Computed values

Mg2ScZrAu2Cu2 [P-4m2], on the lattice of Mg2ScZrAu2Ag2 by WC => DOS near EF (about ±0.2 eV) 0.636 states/eV per atom
TaNb2CN2 [Cm] by PBEsol => ΔEf -1.00 eV/atom
Ca2SnTe2Se [C2/m] by r2SCAN => ΔEf -1.41 eV/atom
SrYIr4 [F-43m], on the lattice of CaYIr4 by r2SCAN => DOS near EF (about ±0.2 eV) 0.870 states/eV per atom, direction-averaged Drude plasma frequency 3.480 eV, ⟨ρλ⟩ (orientational average) 13.04 10⁻¹⁶ Ω m²
Pt₂Ta₂Sr [I4/mmm] by PET-OMat-S (machine-learned potential) => elastic constant C44 42.06 GPa, Hill-averaged Poisson ratio 0.319, longitudinal wave velocity of the polycrystalline aggregate 3.514 km/s, vt (polycrystal) 1.813 km/s, Debye temperature from elastic wave velocities 214.2 K
Ru2Cu2Zn3Cd [Fmmm], +1% biaxial strain in the (001) plane by AM05 => mean atomic volume 13.5 Å³ per atom
MgSr₅S₆ [C2/m], uniaxial ε_[010] = +2.4%, ε⊥ = 0 by HSE06 => minimum optical phonon frequency ω_min at the Γ point (imaginary modes negative) 41.63 cm⁻¹
RhLuH₆ [R3̄m] by r2SCAN => calculated minimum direct energy gap 2.294 eV
NbYN₂ [P6₃/mmc] by PBEsol => ΔEf -1.63 eV/atom
Cd₂BaCs₂O₄ [C2/m] by HSE06 => calculated E_gap 2.80 eV
Mn₂CaO₈ [P3̄m1] by r²SCAN+D3(BJ) => a-axis length 6.021 Å, mass density 2.945 g/cm³, ⟨dNN⟩ 1.655 Å
In₄PAs₂Sb [P4̄m2] by HSE06 => elastic constant C13 43.29 GPa, elastic constant C33 81.26 GPa, elastic constant C44 37.17 GPa, Hill-averaged Poisson ratio 0.281, theoretical Vickers hardness (Hv, empirical model) 4.379 GPa, longitudinal wave velocity of the polycrystalline aggregate 4.196 km/s
Mg₃Be₃S₅Te [P3m1] by MACE-MPA-0 (machine-learned potential) => elastic constant C44 17.70 GPa, Hill-averaged Poisson ratio 0.327, longitudinal wave velocity of the polycrystalline aggregate 6.033 km/s, vt (polycrystal) 3.062 km/s, Debye temperature from elastic wave velocities 375.4 K
BiVZr [I4/mmm], lattice fixed to that of ZrVSb by PBEsol+DMFT => largest long-lived d-shell local moment in the paramagnetic state 0.271 μB, maximum instantaneous local moment of a d shell 1.875 μB, quasiparticle mass renormalization 1.234
BiGaO3 [R3c] by PBEsol => ΔEf -1.61 eV/atom
Heusler GaCo₂Ti, (001) biaxial strain, ε∥ = +4.5%, ε⊥ = 0 by PBEsol+DMFT => calculated E_gap 0.00 eV
Zn₂CdSTe₂ [I4̄m2] by DD-PBE0 => calculated E_gap 1.64 eV
Pt₃HfS₈ [P3̄m1] by r²SCAN+rVV10 => minimum optical phonon frequency ω_min at the Γ point (imaginary modes negative) 21.48 cm⁻¹
ZnLaSi [I4₁md] by r2SCAN => minimum optical phonon frequency ω_min at the Γ point (imaginary modes negative) 95.61 cm⁻¹
NiCoZr₂ [P2₁/m] by r2SCAN => minimum optical phonon frequency ω_min at the Γ point (imaginary modes negative) 91.38 cm⁻¹
ordered ZnS₀.₂₅Se₀.₇₅ [P4̄3m], at a pressure of 4 GPa by r2SCAN => lattice thermal conductivity (κxx + κyy + κzz)/3 at 300 K 16.97 W/mK, average κL at 300 K (isotopically pure) 17.82 W/mK
spinel CdAl2O4 [Fd-3m] by PBEsol+D4 => static dielectric constant ε0 9.4
Sn₃FeRe₂ [Cmmm], lattice fixed to that of Mn₂FeSn₃ by r2SCAN => magnetic moment per atom 0.51 μB per atom
Ru₂Ge₃ [P4̄c2] by PBEsol => mean atomic volume 15.1 Å³ per atom [expt.: volume 14.76 Å³/atom (diffraction)]
GaLuAg₂Se₂Te₂ [C2] by PBEsol => calculated minimum direct energy gap 0.935 eV
Al₄Ni₅Si [P4/mmm] by PBEsol => incompressibility 179 GPa
AgGa2Al5 [Fmmm] by r2SCAN => mean atomic volume 16.4 Å³ per atom
TiNbSi [I4/mmm] by r2SCAN => mean atomic volume 15.7 Å³ per atom
Ga₄InAgS₄Se₄ [P4̄2m], [110]–[001] shear strain: +0.75% by PET-OMAD-S (machine-learned potential) => minimum optical phonon frequency ω_min at the Γ point (imaginary modes negative) 21.54 cm⁻¹
CsRbLi4BiSb [Pmm2], at 8 GPa by HSE06 => calculated minimum direct energy gap 1.603 eV
Al₂InP₃ [Cc] by PBEsol => ⟨ε∞⟩ 9.109, orientationally averaged refractive index in the long-wavelength limit 3.018
LaKCsFrI₆ [F4̄3m] by HSE06 => calculated E_gap 4.45 eV